revPBE+D3 gives NaOsO3 (sodium osmium oxide) (Pnma, No. 62) an Os spin moment of 0.78 Bohr magnetons. Experiment gives NaOsO3 (Pnma) an ordered moment of 1 μB (for Os, by neutrons and x-rays).